DFT results

VSn3Se8 (P-3m1)
functional: r²SCAN+D3(BJ)
atomic volume: 24.6 A^3/atom

La₇YHf₆ (Amm2)
functional: r²SCAN+SOC
electronic DOS in a window of about ±0.4 eV centered on the Fermi energy: 1.242 states/eV per atom

CsK₂At₃ (P3̄m1)
functional: HSE06 hybrid DFT
theoretical direct gap E_g,dir: 3.865 eV

UPt (Cmcm), (0 0 1) surface, 7.9 Å thick film
functional: r2SCAN meta-GGA
net magnetic moment μ: 1.10 μB per atom

Ti₃V₂N₄ (C2/m)
functional: DFT-LDA
electronic DOS in a window of about ±0.2 eV centered on the Fermi energy: 0.300 states/eV per atom

Sc₇CoCl₁₂ (R3̄), substitutional Zr on the Sc site (next to 5 Cl and 1 Co), substituted fraction x = 1/14
functional: vdW-DF2
remark: doubtful: it includes the strain energy of another functional's geometry
substitutional energy: 0.95 eV

FrRuF₆ (R3̄m), (112̄0) surface, 12.2 Å thick film
functional: HISS
electron affinity (EA): 5.82 eV

GaSn2Sb (I-42d)
functional: r2SCAN meta-GGA
lattice parameter a: 6.365 angstrom
unit-cell edge length c: 12.77 angstrom

NaAg₂BiBr₆ (R3), substitutional Zn on the Na site, substituted fraction x = 1/4
functional: WC
remark: doubtful: it includes the strain energy of another functional's geometry
substitutional energy: 3.10 eV

Bi₂OS₂ (Cmc2₁)
functional: HSE06 hybrid DFT
theoretical largest spacing between adjacent energy levels near the Fermi level: 2.047 eV
theoretical highest occupied to lowest unoccupied eigenvalue gap: 2.047 eV
lab value: Bi2OS2 (P4/nmm): optical gap 0.99 eV (from a Tauc plot that assumes a direct transition, at an unstated temperature, by diffuse reflectance, on a powder)

BaFe₂Se₄ (I4/m)
functional: SevenNet-0 (machine-learned potential)
remark: not the ground state
atomic volume: 24.4 A^3/atom

Ni₃Ga₂Al (P3̄m1), (101̄0) surface, 10.5 Å thick film
functional: r2SCAN meta-GGA
theoretical electronic band gap: 0.00 eV

Cd₄MnS₄Se (I4̄), (1 0 0) surface, 13.8 Å thick film
functional: HSE06 hybrid DFT
maximum local spin moment: 4.502 μ_B

MnRh₂Ga (P4/mmm), substitutional In on the Ga site, substituted fraction x = 1/8
functional: r2SCAN meta-GGA
substitutional energy: 0.74 eV

V₃Ag₂ (I4/mmm), (1 1 0) surface, 6.4 Å thick film
functional: r2SCAN meta-GGA
electronic DOS in a window of about ±0.2 eV centered on the Fermi energy: 0.742 states/eV per atom

AuAsTe (Cm), (0 1 0) surface, 4.0 Å thick film
functional: HSE03+SOC
WF: 3.91 eV